DFT results

anosovite-type tantalum(V) nitride, sheared by +6.75% between the [001] and [010] axes
functional: PBE0
calculated band gap: 2.9 eV

CN6O in Pnma, orthorhombic, external pressure of 3 GPa
functional: r2SCAN+D3(BJ)
lattice constant a: 5.169 Å
lattice constant b: 5.211 Å
lattice constant c: 13.24 Å
density: 2.087 g/cm³
mean distance to the nearest neighbour: 1.178 Å
shortest distance from O to its first shell of neighbours: 1.216 Å
lab value: CN6O (Pnma): a = 5.431, b = 5.797, c = 13.8 Å (150 K, diffraction, on the paper's own axes)

SnPbSi4CGe5 in R3, rhombohedral, biaxial ε∥ = +2.4%, (0001) plane
functional: PBEsol
density of states within about 0.4 eV of the Fermi level: 0.207 states/eV per atom
energy relative to the unstrained cell: 10.23 meV/atom
mean in-plane stress, positive in tension: 3.258 GPa

ZrSiO4 in Cmmm
functional: MACE-MPA-0 (machine-learned potential)
formation energy: -3.0 eV per atom
lab value: ZrSiO4 (I41/amd): formation enthalpy -2024 kJ/mol (298 K, NIST-JANAF thermochemical tables)

ZnSnO3 in R32
functional: r2SCAN
elastic Debye temperature: 446.7 K

Ba2HfBiO6 in P-1, triclinic, biaxial ε∥ = -1.6%, (010) plane
functional: r2SCAN
lattice constant a: 5.922 Å
lattice constant b: 6.063 Å
lattice constant c: 5.943 Å
density: 8.236 g/cm³
mean distance to the nearest neighbour: 2.210 Å
shortest distance from O to its first shell of neighbours: 2.058 Å

YNiGe in P63/mmc, hexagonal
functional: AM05
remark: doubtful: it includes the strain energy of another functional's geometry
formation energy: -0.8 eV per atom

Sc4Te3Se in Fm-3m, cubic
functional: PET-MAD-S 1.6 (machine-learned potential)
remark: doubtful
volume: 24 Å³ per atom

Lu2PN2 in I4/mmm, tetragonal
functional: PBEsol+SOC
density of states within about 0.2 eV of the Fermi level: 0.386 states/eV per atom

LiSr2AgP2 in P-6m2, hexagonal, at the lattice parameters of LiBa2AgP2
functional: SOGGA11
bulk modulus: 29 GPa

hcp Ni in P63/mmc
functional: r2SCAN
bulk modulus: 210 GPa
lab value: Ni (Fm-3m): bulk modulus 177.3 GPa (soft)

fluorite-type PtAl2 in Fm-3m
functional: LAK
density of states within about 0.2 eV of the Fermi level: 0.377 states/eV per atom
mean Fermi velocity: 10.43 10⁵ m/s

Zn6S2SeTe3 in P3m1, trigonal
functional: PBEsol
formation energy: -0.5 eV per atom

Hg3Sn2Se2Te3 in C2/m, monoclinic
functional: PBEsol
elastic Debye temperature: 163.6 K

Ba2MgAgAl4 in C2/m, monoclinic, +1.6% axial strain in the [010] direction
functional: r2SCAN+SOC
density of states within about 0.2 eV of the Fermi level: 0.607 states/eV per atom

Ba2Cu2PBiO in Cm
functional: SevenNet-0 (machine-learned potential)
volume: 26 Å³ per atom